InSbS3 (Pnma, #62)
functional: HSE06+D3
volume: 22.5 Å³ per atom

orthorhombic perovskite calcium titanate
functional: r²SCAN+U
volume: 11.2 Å³ per atom
experimental value: volume = 11.18 Å³/atom (298 K, diffraction)

hafnium niobium oxide Hf3NbO (Pm-3m, #221)
functional: DFT (r2SCAN)
volume: 17.5 Å³ per atom

Ti6V2C3N4 (I4/mmm)
functional: DFT (r2SCAN)
volume: 10.2 Å³ per atom

Pd5Bi2 intermetallic (C2/m, #12)
functional: DFT (r2SCAN)
volume: 18.1 Å³ per atom

sodium yttrium niobium oxide Na4YNbO6 (C2, #5)
functional: DFT-PBEsol
volume: 12.6 Å³ per atom

lanthanum titanium nitride La2TiN3 (C2/c, #15)
functional: DFT (r2SCAN)
volume: 16.1 Å³ per atom

Ac3GeS2 (Immm)
functional: DFT (r2SCAN)
volume: 30.9 Å³ per atom

CdTa27WSi8N40 (P3m1, #156)
functional: DFT (r2SCAN)
volume: 10.9 Å³ per atom

chromium platinum nitride Cr2Pt2N (P63/mmc, #194)
functional: DFT-PBEsol
volume: 11.4 Å³ per atom

lanthanum aluminum fluoride LaAlF6 (R-3, #148)
functional: DFT (r2SCAN)
volume: 11.4 Å³ per atom

vanadium nitride V6N5 (Cmmm, #65)
functional: DFT (r2SCAN)
volume: 9.4 Å³ per atom